Simulation summary

[HSE06+D3(BJ)] KrF₂ [P4₂/mnm, no. 136], pressure: 4 GPa: volume = 17.2 A^3/atom
[DFT-HSE06] PbBr2 [R-3m]: calculated band-gap energy = 3.36 eV; vs experimental value: PbBr2 (Pnma): optical gap = 3.93 eV (8 K, two-photon excitation spectroscopy)
[DFT-PBEsol] ZrCu4Cd [F-43m]: DOS near EF (about ±0.2 eV) = 0.221 states/eV per atom, G_VRH = 70.19 GPa, Hill Young's modulus EH = 181.7 GPa, stiffness matrix element C11 = 221.6 GPa, stiffness matrix element C12 = 110.1 GPa, stiffness matrix element C44 = 81.88 GPa
[DFT-HSE06] Be₃Zn₄S₅Se₂ [R3m, no. 160]: calculated band-gap energy = 3.80 eV
[DD-r2SCANH] stannite Cu₂ZnSiS₄ [I4̄2m, no. 121]: calculated Eg^dir = 2.632 eV, median of the energy distribution of optical transitions = 7.204 eV; vs experimental value: Cu2ZnSiS4 (wurtz-stannite, Pmn21): smallest direct gap = 3.32 eV (300 K)
[DFT-PBEsol] CsZn₄As₃ [P4/mmm, no. 123]: DOS near EF (about ±0.2 eV) = 0.066 states/eV per atom
[DFT-PBEsol] Zn₂SnHfO₆ [R3, no. 146] (remark: doubtful): harmonic average of the effective mass of holes over crystal directions = 3.688 mₑ
[DFT-r2SCAN] Sr₃PbS₄ [P4/mmm, no. 123]: calculated Eg^dir = 1.750 eV
[DFT-r2SCAN] Ta2Ru4CoNi [P4/mmm]: volume = 13.7 A^3/atom
[DFT-r2SCAN] BaMg₆Ag₄ [P6̄m2, no. 187], [112̄0]–[0001] shear strain: +4.5%: DOS near EF (about ±0.4 eV) = 0.510 states/eV per atom, energy difference ΔE with respect to the unstrained lattice = 2.055 meV/atom, shear stress σs = 0.723 GPa
[sX-LDA] HfMoNb [P3m1, no. 156]: DOS near EF (about ±0.2 eV) = 0.868 states/eV per atom, mean carrier speed at the Fermi energy = 4.498 10⁵ m/s
[DFT-HSE06] TaTiWMo₅ [I4mm, no. 107]: formation energy = -0.12 eV atom⁻¹
[MACE-MPA-0 (machine-learned potential)] WFe₃Ni₄ [I4/mmm, no. 139]: bulk modulus B = 214 GPa
[OFR2] L12 PdCu₃ [Pm3̄m, no. 221], under uniaxial strain of -1.5% in the [110] direction: energy difference ΔE with respect to the unstrained lattice = 2.001 meV/atom, longitudinal stress in uniaxial tension (+) or compression (−) = -2.655 GPa
[DFT-r2SCAN] FrAg2CuTe2 [C2/m], on the lattice of FrAg2CuSe2: G_VRH = 8.77 GPa, Hill Young's modulus EH = 23.23 GPa, νH = 0.325, polycrystalline longitudinal sound velocity = 2.325 km s⁻¹, S-wave velocity of the polycrystalline material = 1.185 km s⁻¹
[DFT (LDA)] Mg₃MnO₄ [Pmmm, no. 47], -0.8% biaxial strain parallel to (010): magnetic moment per atom = 0.00 μB per atom
[TPSS] MgHf₂B₆ [P6/mmm, no. 191]: DOS near EF (about ±0.2 eV) = 0.160 states/eV per atom
[MACE-MPA-0 (machine-learned potential)] BaHg₄Sb₂ [C2/m, no. 12]: G_VRH = 6.65 GPa, Hill Young's modulus EH = 18.29 GPa, νH = 0.376, polycrystalline longitudinal sound velocity = 1.919 km s⁻¹, S-wave velocity of the polycrystalline material = 0.856 km s⁻¹, Debye temperature from elastic wave velocities = 91.58 K
[optB88-vdW] Cs₂CdSnTeSe₃ [Cm, no. 8], in the Cs₂ZnSnTeSe₃ lattice (remark: doubtful): electron band mass = 0.54 mₑ
[EAM (force field)] FeCo3Ni3 [P63/m]: G_VRH = 63.70 GPa, Hill Young's modulus EH = 169.3 GPa, stiffness matrix element C11 = 265.6 GPa, stiffness matrix element C12 = 149.8 GPa, stiffness matrix element C13 = 90.97 GPa, stiffness matrix element C33 = 293.9 GPa
[DFT-PBEsol] AgTlO₂ [R3̄m, no. 166]: calculated band-gap energy = 0.00 eV
[DFT (LDA)] Rb2GeBr4 [I4/mmm]: electron band mass = 0.17 mₑ
[DFT-r2SCAN] Ta₂MoWSi₂C₆ [Cm, no. 8]: shortest Mo–neighbor distance in the first coordination shell = 2.032 Å, maximum first-shell bond length around molybdenum = 2.135 Å
[PET-MAD-S 1.6 (machine-learned potential)] Hg3Mg5S7Se [P3m1]: lowest zone-centre optic mode frequency (negative when imaginary) = 17.58 cm^-1
[evGW0@r2SCAN] C10H10F4N2Pt [C2/m]: calculated Eg^dir = 3.249 eV
[DFT-HSE06] BaAl₂Ti₂O₈ [P3̄, no. 147] (remark: doubtful): electron band mass = 4.10 mₑ
[r2SCAN+rVV10] W₂TiMoTe₈ [Pmm2, no. 25]: volume = 26.2 A^3/atom
[DFT-PBEsol] VNi₂Si [P2₁/m, no. 11], pressure: 15 GPa: volume = 10.7 A^3/atom
[DFT-r2SCAN] AlB2NSb2 [P3m1]: formation energy = -0.01 eV atom⁻¹
[DFT-HSE06] Ca₂CuAgCoO₂S₂ [I4̄m2, no. 119] (remark: doubtful: the run may have ended in a false, metastable or unconverged electronic or spin state): largest local magnetic moment (spin contribution) = 0.932 μB
[DFT (LDA)] GeBi₄S₇ [Cm, no. 8] (remark: doubtful): harmonic average of the effective mass of holes over crystal directions = 0.514 mₑ
[BLYP] CdI₂, nanosheet: IP = 6.36 eV